formula & symmetry & theory & result & experiment \\
\hline
BrNSi$_2$Sr$_6$ & Fm$\bar{3}$m & r2SCAN+rVV10 shifted to the HSE06 gap & refractive index at long wavelengths 3.91; electronic permittivity 15.3; refractive index at 589 nm 3.48; onset of direct absorption at 1 per μm 0.49 eV; computed onset above band gap 0.02 eV; onset of direct absorption at 10 per μm 0.96 eV & - \\
lead selenite (PbSeO$_3$) & P2$_1$/c & r2SCAN shifted to the HSE06 gap+SOC & refractive index at long wavelengths 2.11; electronic permittivity 4.44; refractive index at 589 nm 2.17; birefringence at long wavelengths 0.065; birefringence at 589 nm 0.065; Abbe number 23 & PbSeO3 (P21/m): refractive index 2.12 (mineral optics) \\
ClCsK$_2$Mn$_3$O$_{14}$P$_4$ & P2/c & r2SCAN+U shifted to the HSE06 gap & refractive index at long wavelengths 1.62; electronic permittivity 2.62; refractive index at 589 nm 1.63; birefringence at long wavelengths 0.027; birefringence at 589 nm 0.030; Abbe number 63 & - \\
C$_8$H$_8$ClN$_3$S & P$\bar{1}$ & r2SCAN+rVV10 shifted to the HSE06 gap & refractive index at long wavelengths 1.95; electronic permittivity 3.79; refractive index at 589 nm 2.07; birefringence at long wavelengths 0.750; birefringence at 589 nm 0.966; onset of direct absorption at 1 per μm 3.46 eV & - \\
Na$_3$ScTe$_6$Tm$_2$ & C2/m & r2SCAN+rVV10 shifted to the HSE06 gap & refractive index at long wavelengths 2.63; electronic permittivity 6.92; refractive index at 589 nm 2.98; birefringence at long wavelengths 0.198; birefringence at 589 nm 0.381; onset of direct absorption at 1 per μm 2.48 eV & - \\
PrPbO$_2$Cl & P2$_1$/m, No. 11 & r2SCAN shifted to the HSE06 gap & refractive index at long wavelengths 2.00; electronic permittivity 3.99; refractive index at 589 nm 2.05; birefringence at long wavelengths 0.070; birefringence at 589 nm 0.075; Abbe number 25 & - \\
Dy$_2$LaRb$_3$Te$_6$ & C2/m & r2SCAN+rVV10 shifted to the HSE06 gap & refractive index at long wavelengths 2.45; electronic permittivity 6.00; refractive index at 589 nm 2.73; birefringence at long wavelengths 0.150; birefringence at 589 nm 0.265; onset of direct absorption at 1 per μm 2.79 eV & - \\
RbNa2CrO4 & I-42m & r2SCAN+U shifted to the HSE06 gap & refractive index at long wavelengths 1.73; electronic permittivity 3.00; refractive index at 589 nm 1.77; birefringence at long wavelengths 0.020; birefringence at 589 nm 0.030; onset of direct absorption at 1 per μm 4.20 eV & - \\